Calculated properties

## CuInSSe in No. 9
PBE0-1/3 results
alloy formation enthalpy from the I4̄2d parent compounds CuInSe₂ and CuInS₂: 3.376 meV atom⁻¹

## C₆Ti₃V₂Zr in No. 12, (100) slab, t_film = 13.7 Å
DFT-PBEsol results
calculated bandgap energy: 0.00 eV

## PbFCl-type cerium oxychloride in No. 129, neutral V_O, 24-site supercell
DFT-PBEsol results
average displacement of first-nearest-neighbor atoms away from the defect site: 0.047 Å
maximum host-atom displacement: 0.058 Å

## Zn5SSe4 in I-4
r2SCAN+D3(BJ) results
calculated widest band gap in the vicinity of the Fermi level: 2.014 eV
calculated E_LUMO − E_HOMO: 2.014 eV
measured: ZnS0.2Se0.8 (P63mc): band gap = 2.84 eV (nanostructure, UV-vis absorption edge)

## GeIrMgRu in No. 216, Ca_Mg, sublattice concentration 1/8
DFT-PBEsol results
N(E) within ~0.4 eV of E_F: 0.488 states/eV per atom

## La2PuB6C3 in R-3m
PET-OMat-S (machine-learned potential) results
remark: not the ground state
θ_D from the mean sound velocity: 534.5 K

## NiSn2 in Fm-3m, neutral Ni interstitial, 24-atom cell
DFT-PBEsol results
N(E) within ~0.4 eV of E_F: 0.436 states/eV per atom

## Mg₂SSe₄Zn₃ in No. 160, neutral V_Se (next to 4 Mg), vs. pure elements, 40 atoms/cell
r2SCAN+D3(BJ) results
defect formation energy: 4.33 eV

## B2 IrYb, (110) slab, t_film = 6.9 Å
hybrid DFT (HSE06) results
remark: doubtful: it includes the strain energy of another functional's geometry
γ_surf: 1.32 J m⁻²

## Mg3Zn2CdSe3Te3 in Cm
DFT-PBEsol results
low-frequency dielectric constant: 9.3

## Cl₆LaNa₃ in No. 148, (101̄0) slab, t_film = 8.1 Å
HSE12s results
ionization energy: 7.95 eV

## CdMgSSe₃Zn₂ in No. 8
SOGGA results
remark: doubtful: it includes the strain energy of another functional's geometry
ΔE_f: -0.74 eV atom⁻¹